DFT results

Formula  Symmetry  Case  Theory  Remark  Result  experiment
tin silicide SnSi₁₁  P3m1, #156  ε_biax = -2.25% in the (0001) plane  r²SCAN  -  density of electronic states g(E) within roughly 0.4 eV on either side of the Fermi level 0.071 states/eV per atom; energy relative to the unstrained structure 15.30 meV/atom; mean in-plane normal stress in the tension-positive convention -5.310 GPa  -
AlAsGaSb  R3m, #160  ε_biax = +1.5% in the (0001) plane  PBE+D3(BJ)  -  computed electronic band gap 0.37 eV  -
Hf2Ti3N5  R-3m  -  GGA-PBE  -  density of electronic states g(E) within roughly 0.2 eV on either side of the Fermi level 0.374 states/eV per atom  -
TiNbSiGe  Pmmm  -  GGA-PBE  doubtful: it includes the strain energy of another functional's geometry  formation energy per atom -0.36 eV atom⁻¹  -
SO3  R-3c  -  GGA-PBE  -  cell volume per atom 8.1 Å³ per atom  SO3 (Pna21): volume 14.34 Å³/atom (diffraction)
WC-type NbN  P-6m2  -1% uniaxial strain along [0001]  r²SCAN  without LO-TO splitting  highest-frequency Γ mode without LO–TO splitting 551 cm⁻¹  -
In  I4/mmm, #139  ε_biax = +3.6% in the (001) plane  rSCAN  -  density of electronic states g(E) within roughly 0.2 eV on either side of the Fermi level 0.479 states/eV per atom; average electron speed at the Fermi level 14.56 10⁵ m/s  -
Cl₂N₂SnTi  Pmm2, #25  -  LDA  doubtful  hole effective mass (harmonic mean over directions) 0.568 m_0  -